Simulation summary

barium strontium titanium oxide BaSrTi$_{2}$O$_{6}$ in P4/mmm, -1.5% biaxial strain in the (110) plane, other dimensions held by DFT-r2SCAN -> average nearest-neighbor distance ⟨d$_{NN}$⟩ 2.105 angstrom, minimum first-shell coordination distance d$_{min}$ of O 1.914 angstrom, first-shell O bond distance (max.) 1.982 angstrom
magnesium tin oxide MgSn$_{2}$O$_{3}$, 2D slab, +4% uniaxial strain along a shortest lattice vector by DFT-PBE -> IP 4.84 eV
Cs$_{2}$SnSiO$_{4}$ in P$\bar{3}$m1 by MACE-MPA-0 (machine-learned potential) -> elastic stiffness c11 84.24 GPa, elastic stiffness c12 90.00 GPa, elastic stiffness c13 20.45 GPa, elastic stiffness c33 146.6 GPa, elastic stiffness c44 29.23 GPa
ZrPd$_{5}$ intermetallic in F$\bar{4}$3m by EAM (force field) -> Voigt–Reuss–Hill shear modulus 46.81 GPa, polycrystalline Young's modulus (Hill) 129.5 GPa, elastic stiffness c11 231.3 GPa, elastic stiffness c12 161.4 GPa, elastic stiffness c44 56.91 GPa
tin silicide Sn$_{3}$Si$_{7}$ in I$\bar{4}$m2 by DFT-r2SCAN -> lattice parameter a 4.057 angstrom, lattice parameter c 29.14 angstrom, calculated density 3.827 g/cc, average nearest-neighbor distance ⟨d$_{NN}$⟩ 2.469 angstrom, minimum first-shell coordination distance d$_{min}$ of Si 2.403 angstrom, first-shell Si bond distance (max.) 2.560 angstrom
Fe$_{3}$Co$_{7}$ intermetallic in Amm2 by DFT-PBEsol -> atomic volume 10.6 A^3/atom
CuGaSeTe in Cc, +2% biaxial strain in the (100) plane by DFT-PBE -> energy difference ΔE with respect to the unstrained lattice 6.588 meV per atom, half-trace of the in-plane stress tensor (compression negative) 2.069 GPa
niobium tungsten selenide NbWSe$_{4}$ in C2/m, +1% biaxial strain in the (100) plane by PBE+D3(BJ) -> first-shell Se bond distance (max.) 2.605 angstrom, ε$_{⊥}$ (normal to the (100) plane) -0.327 %
VP2O7 in P21, +2.4% biaxial strain in the (100) plane by PBEsol+U -> largest single-site spin moment (m$_{max}$) 1.023 Bohr magnetons
tungsten molybdenum oxide W$_{3}$MoO$_{12}$ in I4mm, -3% biaxial strain in the (001) plane by DFT-r2SCAN -> calculated minimum direct band gap 0.672 eV
GeSiO4 in Cmmm, +3% biaxial strain in the (001) plane, other dimensions held by DFT-PBEsol (remark: without LO-TO splitting) -> highest optical phonon frequency at Γ 802 cm^-1
rhombohedral Sb by DFT-PBE -> frequency of the lowest Γ-point optical mode (negative values denote imaginary frequencies) 104.1 cm^-1
Ga$_{4}$AsSb$_{3}$ in P$\bar{4}$3m, on the lattice of Ga4PSb3 by DFT-PBEsol -> average nearest-neighbor distance ⟨d$_{NN}$⟩ 2.526 angstrom, As-site bond length averaged over the 4 nearest neighbours 2.479 angstrom
beta-pyrochlore CsOs$_{2}$O$_{6}$, at 12 GPa by DFT-PBE -> N(E) within ~0.4 eV of E$_{F}$ 0.557 states/eV per atom
cubic Laves phase NbCr$_{2}$ by WC -> N(E) within ~0.2 eV of E$_{F}$ 1.119 states/eV per atom
lead calcium oxide PbCaO$_{2}$ in P$\bar{6}$m2 by DFT-PBE -> conduction-band effective mass 1.00 m_e
ZrN in P-6m2 by PET-OMat-S (machine-learned potential) -> atomic volume 12.4 A^3/atom [experiment: ZrN (Fm-3m): volume = 11.99 Å³/atom (diffraction)]
MnFeCo$_{2}$ intermetallic in Imm2, +2.4% biaxial strain in the (001) plane, other dimensions held by PET-OMat-S (machine-learned potential) -> energy difference ΔE with respect to the unstrained lattice 14.73 meV per atom, half-trace of the in-plane stress tensor (compression negative) 8.232 GPa
palladium nickel silicide PdNi$_{7}$Si$_{8}$ in Cm, -1% biaxial strain in the (001) plane by DFT-PBEsol -> lattice parameter a 10.26 angstrom, lattice parameter b 6.639 angstrom, lattice parameter c 7.638 angstrom, calculated density 6.381 g/cc, average nearest-neighbor distance ⟨d$_{NN}$⟩ 2.274 angstrom, minimum first-shell coordination distance d$_{min}$ of Ni 2.243 angstrom
magnesium chloride MgCl$_{2}$ in Fm$\bar{3}$m by GW (G0W0@PBE) -> calculated E$_{gap}$ 5.55 eV [experiment: MgCl2 (R-3m): band gap = 9.2 eV]
tantalum tungsten carbide Ta$_{5}$W$_{3}$C$_{8}$ in R$\bar{3}$m by rev-vdW-DF2 -> N(E) within ~0.4 eV of E$_{F}$ 0.360 states/eV per atom
cadmium chloride CdCl$_{2}$ in R$\bar{3}$m by GW (G0W0@PBE) -> calculated minimum direct band gap 5.594 eV [experiment: band gap = 6.4 eV (single crystal, near-normal-incidence reflectance)]
indium gallium selenide InGaSe$_{2}$, 2D slab, +1.5% biaxial strain in its plane by DFT-PBE (remark: doubtful) -> electron affinity 4.73 eV
molybdenum cobalt sulfide Mo$_{2}$CoS$_{4}$ in C2/m, +1.5% biaxial strain in the (001) plane, other dimensions held by GFN1-xTB (tight binding) -> N(E) within ~0.2 eV of E$_{F}$ 0.826 states/eV per atom, energy difference ΔE with respect to the unstrained lattice 5.188 meV per atom, half-trace of the in-plane stress tensor (compression negative) 2.807 GPa